With GGA-PBE, we obtain for a thin (110)-oriented layer of CuZn (about 8 Å thick, with Ni for the outermost Cu) a workfunction of 4.66 eV.
Calculations on the (010) face of FeNiB$_{2}$ (Pmn2$_{1}$, no. 31) (15.3 Å film) with GGA-PBEsol (remark: doubtful) yield a workfunction of 4.52 eV.
Calculations on a thin (100)-oriented layer of HfZrSi$_{2}$ (about 11 Å thick (on the ordered crystal's own axes), with Ti for the outermost Zr) with GGA-PBEsol yield a workfunction of 4.12 eV.
Calculations on the (11$\bar{2}$0) face of WC-type NbN (4.4 Å film) with GGA-PBEsol yield a workfunction of 3.88 eV. Measurements on NbN (phase not stated) find a work function of 3.92 eV.
Calculations on the (110) surface of CsCl-type RuSi (Pm-3m) (16.5 Å film) with LDA yield a workfunction of 5.24 eV.
With GGA-PBEsol, we obtain for the (0001) face of trigonal Te (P3$_{1}$21, no. 152) (8.0 Å film) a workfunction of 4.73 eV. Experimentally, Te (P3121) has a work function of 4.95 eV.
Calculations on the (100) face of CGeSi$_{4}$ (Imm2, no. 44) (7.2 Å film) with GGA-PBE yield a workfunction of 4.70 eV.
Calculations on the (11$\bar{2}$0) face of VNbN$_{2}$ (P3m1, no. 156) (7.8 Å film) with GGA-PBE yield a workfunction of 3.88 eV.
With vdW-DF-cx, we obtain for the (001) face of Ni$_{3}$Al$_{4}$ (C2/m, no. 12) (4.5 Å film) a workfunction of 4.23 eV.
Calculations on the (001) face of In (Fm$\bar{3}$m, no. 225) (16.4 Å film) with GGA-PBE yield a workfunction of 3.66 eV. In experiments on In (phase not stated), the work function is 4.12 eV (polycrystal or average over low-index faces).
With GGA-PBE, we obtain for the (11$\bar{2}$0) face of NbWCN (P3m1, no. 156) (5.9 Å film) a workfunction of 4.29 eV.
Calculations on a two-dimensional crystal of TiSe$_{2}$ with GGA-PBE yield a workfunction of 5.36 eV.
Calculations on the (100) face of LaAuAl$_{3}$ (I4mm, no. 107) (6.5 Å film) with GGA-PBEsol yield a workfunction of 3.97 eV.
Calculations on the (111) surface of Au (Fm-3m) (9.4 Å film) with PW91 yield a workfunction of 5.20 eV. When it is measured, the work function is 5.3 eV (single crystal, (111) face).
With LDA, we obtain for a (100) film of Ni2GeSi (about 9 Å thick, with Sn for the outermost Ge) a workfunction of 4.54 eV.
Calculations on the (010) face of TiTaSi$_{4}$ (Amm2, no. 38) (5.3 Å film) with BLYP yield a workfunction of 3.99 eV.
With r2SCAN+rVV10, we obtain for a sheet of ReSTe (R3m) (1 layer) (remark: doubtful) a workfunction of 4.83 eV.
With RPBE, we obtain for a (10-10) film of Nb2C (about 8 Å thick, with Ta for the outermost Nb) a workfunction of 3.54 eV.
With r²SCAN, we obtain for the (100) face of PtNi$_{3}$ (C2/m, no. 12) (8.5 Å film) a workfunction of 4.95 eV.
With GGA-PBEsol, we obtain for a thin (110)-oriented layer of Li$_{2}$GaPTe (about 10 Å thick (on the ordered crystal's own axes), with Na for the outermost Li) a workfunction of 2.56 eV.
Calculations on the (111) face of NaTl-type LiZn (Fd$\bar{3}$m, no. 227) (7.1 Å film) with GGA-PBE yield a workfunction of 2.89 eV.
With GGA-PBEsol, we obtain for a two-dimensional crystal of HfTiS$_{2}$Se$_{2}$ a workfunction of 5.47 eV.
Calculations on the (11$\bar{2}$0) face of CoCuSi$_{4}$ (R$\bar{3}$m, no. 166) (7.8 Å film) with GGA-PBEsol yield a workfunction of 4.59 eV.
Calculations on the (100) surface of SnSi2CGe2 (Imm2) (5.6 Å film) with LDA yield a workfunction of 5.00 eV.